Simulation summary

formula	theory	volume [Å³ per atom]	experiment
face-centered cubic Li	PBEsol	20.2	volume = 21.35 Å³/atom (diffraction)